{"formula": "tetragonal CuIn₂AsTe₂", "sg": "I-4m2, no. 119", "xc": "vdW-DF2", "cell volume per atom [Å³/atom]": 33.8}
{"formula": "monoclinic HfNiTi₂Si₄", "sg": "Pm, no. 6", "xc": "r²SCAN", "electronic density of states near the Fermi level (within about 0.2 eV) [states/eV per atom]": 0.537}
{"formula": "trigonal MgLaCuP₂", "sg": "P3m1, no. 156", "xc": "PBEsol", "remark": "without LO-TO splitting", "highest Γ-point phonon frequency [cm^-1]": 376}
{"formula": "tetragonal CdAu₂Zn", "sg": "P4/mmm, no. 123", "xc": "MACE-MPA-0 (machine-learned potential)", "cell volume per atom [Å³/atom]": 17.9}
{"formula": "tetragonal CoGa₂", "sg": "P4/mmm, no. 123", "xc": "r²SCAN", "cell volume per atom [Å³/atom]": 14.6}
{"formula": "tetragonal SrPt₂B₂N", "sg": "I4/mmm, no. 139", "case": "under 5 GPa", "xc": "r²SCAN+SOC", "electronic density of states near the Fermi level (within about 0.2 eV) [states/eV per atom]": 0.231}
{"formula": "ScCdPt4", "sg": "F-43m", "xc": "WC", "electronic density of states near the Fermi level (within about 0.2 eV) [states/eV per atom]": 0.399}
{"formula": "Bi2S3", "sg": "P21/m", "case": "on the lattice of Bi2Se3", "xc": "r²SCAN", "mean NN distance [angstrom]": 2.699, "mean distance between the S site and its first-shell neighbors [angstrom]": 2.903}
{"formula": "hexagonal SrPt₂Zn₃", "sg": "P6/mmm, no. 191", "case": "strained +2.25% in shear between [11-20] and [1-100]", "xc": "rev-vdW-DF2", "electronic density of states near the Fermi level (within about 0.2 eV) [states/eV per atom]": 0.353}
{"formula": "LaSc2AlN4", "sg": "R3m", "case": "on the lattice of YSc2AlN4", "xc": "PBEsol", "electronic density of states near the Fermi level (within about 0.2 eV) [states/eV per atom]": 0.078}
{"formula": "tetragonal Na₃AuI₂", "sg": "I4/mmm, no. 139", "xc": "HISS+SOC", "calculated Eg^dir [eV]": 3.269, "harmonic mean of the directional hole effective masses [m0]": 1.026, "polycrystalline shear modulus in the Voigt-Reuss-Hill approximation [GPa]": 8.74, "Young's modulus (Voigt–Reuss–Hill average) [GPa]": 22.33, "single-crystal elastic constant C11 [GPa]": 28.28, "single-crystal elastic constant C12 [GPa]": 15.45}
{"formula": "orthorhombic Sc₂HfN₂", "sg": "Immm, no. 71", "xc": "HISS", "electronic density of states near the Fermi level (within about 0.2 eV) [states/eV per atom]": 0.384}
{"formula": "triclinic Pb₂Hg₄Se₃S₃", "sg": "P1, no. 1", "xc": "PET-OMAD-S (machine-learned potential)", "cell volume per atom [Å³/atom]": 29.0}
{"formula": "ZrSi2O6", "sg": "P-31m", "xc": "r²SCAN", "harmonic mean of the directional hole effective masses [m0]": 1.797}
{"formula": "rhombohedral Pb₂CdSnTe₄", "sg": "R3m, no. 160", "xc": "HSE06", "conduction-band effective mass [m0]": 0.13}
{"formula": "monoclinic scandium niobate", "sg": "C2/m, no. 12", "case": "+1.6% biaxial strain parallel to (001)", "xc": "GW (G0W0@PBEsol)", "calculated E_gap [eV]": 5.06, "experiment": "unstrained ScNbO4 (monoclinic wolframite-type, P2/c): band gap = 4.8 eV (powder, UV-vis diffuse reflectance)"}